TiCuAl4 in I4/mmm
functional: EAM (force field)
remark: without LO-TO splitting
highest-frequency Γ mode without LO–TO splitting: 331 cm-1

Ti2Cd in I4/mmm, +0.8% biaxial strain in the (001) plane
functional: r2SCAN
lowest zone-centre optic mode frequency (negative when imaginary): 104.3 cm-1

Cs2Sb2Al2O7 in P-3m1
functional: PBEsol
average volume per atom: 19.4 Å^3/atom

CuAu-ordered GaAlN2 in P-4m2
functional: SCAN
average volume per atom: 10.8 Å^3/atom

Sb2AlNAs2 in I-4m2
functional: PET-MAD-S 1.6 (machine-learned potential)
remark: doubtful: it relaxed to a cell whose proportions differ from the given one's by over 8%
lowest zone-centre optic mode frequency (negative when imaginary): -189.8 cm-1

rocksalt MgS in Fm-3m, +1% biaxial strain in the (001) plane
functional: RPBE
directionally averaged hole effective mass (harmonic mean): 0.512 m_e
ΔE vs. the undeformed cell: 1.531 meV atom⁻¹
mean biaxial stress (tension positive): 1.354 GPa

ZnBeSe2 in R3m, +1.5% biaxial strain in the (0001) plane
functional: PET-OMAD-S (machine-learned potential)
ΔE vs. the undeformed cell: 3.919 meV atom⁻¹
mean biaxial stress (tension positive): 2.094 GPa

NaNCO in R3m, at 8 GPa
functional: WC
calculated lowest direct band-gap energy E_dir: 4.747 eV

ordered Ta0.5Nb0.5Mo in Fm-3m
functional: PBEsol
lowest zone-centre optic mode frequency (negative when imaginary): 192.6 cm-1
e-ph coupling constant: 0.266
mean free path of electrons at 300 K: 16.41 nm

bcc Ba
functional: optB88-vdW
density of electronic states g(E) within roughly 0.4 eV on either side of the Fermi level: 1.326 states/eV per atom

Pb2HgTe3 in P-3m1
functional: WC
shear modulus (VRH average): 12.49 GPa
Young's modulus (Voigt–Reuss–Hill average): 34.63 GPa
C11: 67.89 GPa
C12: 45.84 GPa
C13: 41.04 GPa
C33: 63.90 GPa

stishovite (SiO2), at 7.5 GPa
functional: PBEsol
(V − V0)/V0: -2.412 %

WC-type NbN in P-6m2
functional: SevenNet-l3i5 (machine-learned potential)
average volume per atom: 11.1 Å^3/atom
experiment: volume 10.44 Å³/atom (diffraction)

AlRu2Mo in P4/mmm
functional: PBEsol
Debye temperature from elastic constants: 454.7 K

W in Im-3m, -1% biaxial strain in the (111) plane
functional: r2SCAN
ρλ figure of merit for basal-plane transport: 8.796 10⁻¹⁶ Ω m²
bulk resistivity × MFP, c direction: 8.831 10⁻¹⁶ Ω m²
ΔE vs. the undeformed cell: 5.263 meV atom⁻¹
mean biaxial stress (tension positive): -5.478 GPa

Al2Nb4CN in P-3m1
functional: LDA
average volume per atom: 13.8 Å^3/atom